Simulation summary

formula; symmetry; system; functional; remark; result; lab value
CeCuGe; P63/mmc; under biaxial strain of +1.6% in the (0001) plane, other dimensions fixed; AM05+SOC; -; calculated electronic band gap 0.00 eV; -
LiIrBi2O6; R3; -; vdW-DF-C09; -; formation energy per atom -1.48 eV/atom; -
BaNiO3; P63mc; +2% biaxial strain in the (0001) plane; DFT (PBEsol); -; (0001) out-of-plane strain -0.349 %; -
dinickel boride (Ni2B); I4/mcm; (001) in-plane biaxial strain of -1%; r2SCAN meta-GGA; -; "unit cell dimension a 4.878 Å; lattice parameter c 4.253 Å; volumetric mass density 8.413 g cm⁻³; mean NN distance 2.100 Å; shortest B–X distance (X in the first shell) 2.100 Å; longest B–neighbour distance in the first coordination sphere 2.127 Å"; "unstrained Ni2B (CuAl2 type, I4/mcm): a = 4.993, c = 4.249 Å; unstrained Ni2B (I4/mcm): density 7.9 g/cm³ (298 K)"
InGaYP3; P63mc; -; HSE06 hybrid DFT; -; electron effective mass 0.12 mₑ; -
TiSTe; P3m1; -; DFT-LDA; -; DOS near EF (about ±0.2 eV) 0.520 states/eV per atom; -
Ca4PSbO; I4mm; -; mBEEF; -; hole eff. mass (directional harmonic avg.) 0.409 mₑ; -
CsRb2LiF4; Imm2; -; SG4; -; electron effective mass 0.49 mₑ; -
CaRh2P2; I4/mmm; -; DFT-LDA; without LO-TO splitting; highest optical phonon frequency at Γ 451 cm^-1; -
CdZnGe2Bi4; I-4; -; DFT-LDA; -; minimum optical phonon frequency ω_min at the Γ point (imaginary modes negative) 24.36 cm^-1; -
Nb3Al3Si2C4; P-3m1; -; DFT (PBEsol); -; bulk modulus B0 182 GPa; -
MoPt2-type VPt2; Immm; (010) in-plane biaxial strain of -0.75%; DFT-LDA; -; "DOS near EF (about ±0.2 eV) 0.681 states/eV per atom; ⟨vF⟩ 4.730 10⁵ m/s"; -
CaMg3Se4; Cm; -; MACE-MPA-0 (machine-learned potential); -; bulk modulus B0 42 GPa; -
ordered ZnS0.8Te0.2; I-4; -; r2SCAN meta-GGA; -; hole eff. mass (directional harmonic avg.) 0.382 mₑ; -
Ge5C; Imm2; -; SevenNet-l3i5 (machine-learned potential); doubtful: it relaxed to a cell whose proportions differ from the given one's by over 8%; volume per atom 19.2 Å³ per atom; -
CaCr2As2; P-3m1; -; DFT-LDA; "not the ground state; doubtful: it relaxed to a cell whose proportions differ from the given one's by over 8%"; volume per atom 17.4 Å³ per atom; -
Zr3Cu; P4/mmm; -; r2SCAN-L; doubtful; ⟨vF⟩ 2.587 10⁵ m/s; -
CrVO4-type indium vanadate; -; uniaxial [100] strain of +0.8%; DFT (PBEsol); -; ε(0) 9.4; -
HfPdNiAl; F-43m; -; MS-PBEl; -; formation energy per atom -0.75 eV/atom; -
Ba2CaCl6; P-62m; -; r2SCAN+D3(BJ); -; electron effective mass 0.58 mₑ; -
hexagonal lanthanum oxide; -; -; DFT (PBEsol); -; calculated electronic band gap 3.77 eV; band gap 5.5 eV (optical edge)
Ta2WCN2; Cm; -; r2SCAN meta-GGA; -; "DOS near EF (about ±0.2 eV) 0.055 states/eV per atom; direction-averaged ρλ 93.89 10⁻¹⁶ Ω m²"; -
HfTiPd2Cu2Al2; P-4m2; -; MS-PBEl; -; formation energy per atom -0.64 eV/atom; -
Zn7S2Se3Te2; R3m; -; DFT (PBEsol); -; minimum optical phonon frequency ω_min at the Γ point (imaginary modes negative) 26.98 cm^-1; -
HfPt3S6Se2; P3m1; -; rVV10; doubtful: the gap is so narrow that the bands may be inverted; hole eff. mass (directional harmonic avg.) 1.153 mₑ; -
La4Mg3Ga; R-3m; -; HSE06 hybrid DFT; -; formation energy per atom -0.29 eV/atom; -
Ru2AgCu3; Amm2; at 1.5 GPa; r2SCAN meta-GGA; without LO-TO splitting; highest optical phonon frequency at Γ 235 cm^-1; -
PbCdS2; Amm2; -; rVV10; -; formation energy per atom -0.52 eV/atom; -
FrBrCl; C2/m; -; DFT (PBEsol); -; calculated electronic band gap 2.54 eV; -
Co3Al2Ge2; Immm; (100) in-plane biaxial strain of +1%; DFT (PBEsol); -; minimum optical phonon frequency ω_min at the Γ point (imaginary modes negative) 103.1 cm^-1; -
Na4GaI3Cl2; Cm; -; HSE06 hybrid DFT; -; calculated electronic band gap 4.15 eV; -
ScYO3; R-3; -; PET-MAD-S 1.6 (machine-learned potential); -; "orientation-averaged phonon thermal conductivity at 300 K 10.08 W m-1 K-1; lattice thermal conductivity perpendicular to the c axis at 300 K 9.672 W m-1 K-1; c-axis lattice thermal conductivity at 300 K 10.90 W m-1 K-1; directionally averaged lattice thermal conductivity at 300 K without isotope scattering 10.08 W m-1 K-1"; ScYO3 (cubic sesquioxide, Ia-3): thermal conductivity 4.1 W/(m K) (single crystal, undoped)